With r²SCAN+rVV10, we obtain for a chemically disordered alloy of Sr₂.₂₅Ca₀.₇₅SiO [Pnma] a volume of 24.1 Å³/atom.

With DFT-r2SCAN, we obtain for a random alloy of Pd0.254Cu0.746 [Fm-3m] a volume of 12.4 Å³/atom.

With r²SCAN+rVV10, we obtain for CdGa₂I₆ [R3] a volume of 37.7 Å³/atom.

Calculations on cubic K₂TeCl₆ [Fm3̄m] with r²SCAN+rVV10 yield a volume of 28.1 Å³/atom. As measured, it has a volume of 28.96 Å³/atom (diffraction).

With DFT-r2SCAN, we obtain for Y₂Sc₄Al₃C₃ [C2/c] a volume of 18.3 Å³/atom.

With r²SCAN+U, we obtain for a chemically disordered alloy of ZnₓFe₁₋ₓCr₂O₄ (x = 0.25) [Fd3̄m] a volume of 10.5 Å³/atom.

Calculations on LaRhSi [P2₁3] with DFT-r2SCAN yield a volume of 21.8 Å³/atom.

Calculations on a chemically disordered alloy of TaₓZr₁₋ₓIr₃ (x = 0.75) [Pm3̄m] with DFT-r2SCAN yield a volume of 15.0 Å³/atom.

With DFT-r2SCAN, we obtain for IrSn₂ [Fm3̄m] a volume of 21.5 Å³/atom. In experiments on it, the volume is 21.22 Å³/atom (diffraction).

Calculations on a random alloy of Nb5Ge1.5Ga1.5 [I4/mcm] with DFT-r2SCAN yield a volume of 16.7 Å³/atom.

Calculations on Sr3Mn2O7 [I4/mmm] with r²SCAN+U yield a volume of 12.1 Å³/atom.

With DFT-r2SCAN, we obtain for a chemically disordered alloy of MoₓNb₁₋ₓSi₂ (x = 0.238) [P6₂22] a volume of 14.2 Å³/atom.